Computed values

Pd6NiBi (P4/mmm) (+2% uniaxial strain along [001]) was studied in MS-B86bl, where its density of states N(E) averaged over approximately EF ± 0.2 eV equals 1.020 states/eV per atom, its spin polarization around the Fermi energy equals -44.58 % and its largest on-site spin moment equals 1.184 μ_B.
ordered HfS1.5Se0.5 (Fmm2, No. 42) (P = 12 GPa) was studied in r2SCAN+D3(BJ), where its density of states N(E) averaged over approximately EF ± 0.2 eV equals 0.397 states/eV per atom.
Within SCAN, V3Se2Te4 (P3m1, No. 156) is found to have a density of states N(E) averaged over approximately EF ± 0.2 eV of 0.214 states/eV per atom, a spin polarization around the Fermi energy of 44.36 % and a largest on-site spin moment of 1.343 μ_B.
ordered InAlSb0.5P2.5 (I-4m2, No. 119) (keeping the In2GaAl2P5 lattice) was studied in DFT (r2SCAN), where its density of states N(E) averaged over approximately EF ± 0.2 eV equals 0.219 states/eV per atom.
Within rev-vdW-DF2, vanadium ditelluride (VTe2) (P-6m2, No. 187) (keeping the MoTe2 lattice) is found to have a density of states N(E) averaged over approximately EF ± 0.2 eV of 0.456 states/eV per atom, a spin polarization around the Fermi energy of 0.79 % and a largest on-site spin moment of 0.887 μ_B.
Ir2HfY (P4/mmm, No. 123) was studied in WC, where its density of states N(E) averaged over approximately EF ± 0.2 eV equals 0.702 states/eV per atom and its average vF equals 3.953 10⁵ m/s.
Within DFT (LDA), Ti2MgB6 (P6/mmm, No. 191) is found to have a density of states N(E) averaged over approximately EF ± 0.2 eV of 0.197 states/eV per atom.
PtNi (Amm2, No. 38) (uniaxial [001] strain of +1%, laterally clamped) was studied in MS2, where its density of states N(E) averaged over approximately EF ± 0.2 eV equals 0.594 states/eV per atom, its spin polarization around the Fermi energy equals -39.48 % and its largest on-site spin moment equals 1.122 μ_B. In experiments on unstrained Ni0.5Pt0.5 (alloy, Fm-3m), the ordered moment is 0.28 μB (for Ni, magnetic diffuse neutron scattering).
Within mBEEF, Hf2InO (P63/mmc) is found to have a density of states N(E) averaged over approximately EF ± 0.2 eV of 0.549 states/eV per atom.
orthorhombic SnTi3 was studied in BEEF-vdW, where its density of states N(E) averaged over approximately EF ± 0.2 eV equals 0.985 states/eV per atom.
Al6Ga2Mn (P-62m, No. 189) (under uniaxial strain of +1% in the [0001] direction) was studied in hybrid DFT (HSE06), where its density of states N(E) averaged over approximately EF ± 0.2 eV equals 0.252 states/eV per atom, its E_strained − E_unstrained equals 0.693 meV per atom and its uniaxial stress σ (positive in tension) equals 1.236 GPa.
PdPtSi2 (Pmc21) was studied in DFT-PBEsol, where its density of states N(E) averaged over approximately EF ± 0.2 eV equals 0.241 states/eV per atom, its GH equals 73.94 GPa, its isotropic Young's modulus in the Voigt–Reuss–Hill (VRH) scheme equals 195.4 GPa, its Hill-averaged Poisson ratio equals 0.322, its vL (polycrystal) equals 5.279 km s⁻¹ and its polycrystalline transverse sound velocity equals 2.707 km s⁻¹.
Al5Co2Ta (I4/mmm, No. 139) was studied in hybrid DFT (HSE06), where its density of states N(E) averaged over approximately EF ± 0.2 eV equals 0.103 states/eV per atom, its GH equals 121.2 GPa, its isotropic Young's modulus in the Voigt–Reuss–Hill (VRH) scheme equals 291.0 GPa, its elastic stiffness constant C11 equals 323.8 GPa, its elastic stiffness constant C12 equals 89.33 GPa and its elastic stiffness constant C13 equals 87.93 GPa.
Within r2SCAN+rVV10, VMoS3Se (Pm, No. 6) (keeping the HfVS3Se lattice) is found to have a density of states N(E) averaged over approximately EF ± 0.2 eV of 0.597 states/eV per atom.
Pd5La (F-43m, No. 216) (keeping the LaCu5 lattice) was studied in DFT (r2SCAN), where its density of states N(E) averaged over approximately EF ± 0.2 eV equals 0.708 states/eV per atom, its GH equals 75.56 GPa, its isotropic Young's modulus in the Voigt–Reuss–Hill (VRH) scheme equals 208.7 GPa, its elastic stiffness constant C11 equals 368.1 GPa, its elastic stiffness constant C12 equals 253.7 GPa and its elastic stiffness constant C44 equals 91.04 GPa.
Within vdW-DF2, AlFe2Ti (P4/mmm, No. 123) (-1.5% (100) biaxial strain) is found to have a density of states N(E) averaged over approximately EF ± 0.2 eV of 1.222 states/eV per atom, an average vF of 1.916 10⁵ m/s, a spin polarization around the Fermi energy of -27.31 %, a largest on-site spin moment of 0.190 μ_B, an E_strained − E_unstrained of 6.326 meV per atom and a direction-averaged in-plane stress σip (positive for tension) of -5.044 GPa.